baddeleyite-type niobium oxynitride in P21/c (temperature: 300, grain: 20) was studied in Boltzmann equation in PET-MAD, on a structure that the potential relaxed and DFT didn't, where its proportion of lattice thermal conductivity due to interband phonon tunnelling at 300 K (Boltzmann transport, machine-learned interatomic potential) equals 2 %, its Γ_4ph/Γ_total of heat-carrying modes (300 K, BTE, ML potential) equals 2 %, its Λ50 at 300 K (phonon BTE, MLIP) equals 47.7 nm and its orientationally averaged lattice thermal conductivity κ_lat with grain-boundary scattering (d = 20 nm, T = 300 K, ML potential, BTE) equals 7.12 W/m·K.
Within r2SCAN meta-GGA, Mg3Pd in Fm-3m is found to have a cell volume per atom of 18 A^3/atom. Experiment gives Mg3Pd (P63cm) a volume of 19.39 Å³/atom (293 K, diffraction).